Q: What does r2SCAN+rVV10 give for an As_S center (site 2 of 3) in Sn2S3Se (space group P3m1) (under +1% of biaxial strain in the (0001) plane, 1 in 12) (remark: doubtful)?
A: The total magnetization of the cell is 0.111 μB and the largest single-site spin moment (m_max) is 0.026 μB.

Q: What does PBE give for a neutral Ag interstitial in AuAg5 (space group P-3m1) (24-atom cell, Au-rich) (remark: doubtful: it includes the strain energy of another functional's geometry)?
A: The formation energy E_f is 6.30 eV.

Task: estimate the SevenNet-l3i5 (machine-learned potential) result for MoNbB4 (space group P6/mmm).
Answer: V/N 9.1 Å³/atom

Q: What does PBEsol give for a (100) slab of B27 titanium monosilicide (6.5 Å film)?
A: The electron work function is 3.01 eV.

When TaB2 (P6/mmm) is measured, the volume is 8.81 Å³/atom (diffraction).
Task: estimate the PBEsol result for TaB2 (space group Cmmm).
Answer: V/N 9.0 Å³/atom

Task: estimate the PBE result for Ge substituting for Sb in LiZnSb (space group Pmmn) (under +0.5% of biaxial strain in the (100) plane, 25% Ge).
Answer: lattice parameter a 4.169 angstrom, b 4.329 angstrom, c 6.815 angstrom, average distance from the dopant site to its 9 nearest neighbors 2.821 angstrom and ΔV_atom/V_atom -3.368 %

Q: What does LDA give for a (11-20) slab of GeSi2C2Sn (space group P3m1) (3.5 Å film)?
A: The specific surface energy is 0.92 J/m^2.

Experimentally, ZnGeN2 (Pna21) has a volume of 11.40 Å³/atom (diffraction).
Q: What does SevenNet-l3i5 (machine-learned potential) give for ZnGeN2 (zinc germanium nitride) (space group P3m1)?
A: The V/N is 12.0 Å³/atom.

Task: estimate the PBE+D3(BJ) result for an isolated sheet of NiTe (nickel(II) telluride) (space group R-3m) (1 layer).
Answer: electron work function 4.58 eV

Task: estimate the PBE result for TaHfSe4 (space group P-6m2).
Answer: electronic density of states near the Fermi level (within about 0.4 eV) 0.463 states/eV per atom

Task: estimate the PBE result for Ga2BP3 (space group Pm).
Answer: CBM effective mass 0.31 m_0

Task: estimate the PBEsol result for a neutral Vac_N center (site 4 of 4) in α-germanium nitride (28-atom cell, N-rich).
Answer: formation energy E_f 3.00 eV

Q: What does r2SCAN give for a Cl_Te center (site 3 of 3) in tsumoite (bismuth monotelluride) (1 in 18) (remark: doubtful: it includes the strain energy of another functional's geometry)?
A: The substitutional energy is -0.24 eV.

Q: What does SevenNet-l3i5 (machine-learned potential) give for a (100) slab of Ni6SiSe2 (space group I4mm) (7.1 Å film)?
A: The specific surface energy is 0.99 J/m^2.

Task: estimate the PBE result for a (11-20) slab of Zn2MgTe3 (space group P3m1) (4.4 Å film) (remark: doubtful: it includes the strain energy of another functional's geometry).
Answer: specific surface energy 0.26 J/m^2

Task: estimate the HSE03 result for the (111) surface of antifluorite Na2S (space group Fm-3m) (11.3 Å film).
Answer: electron affinity χ 1.44 eV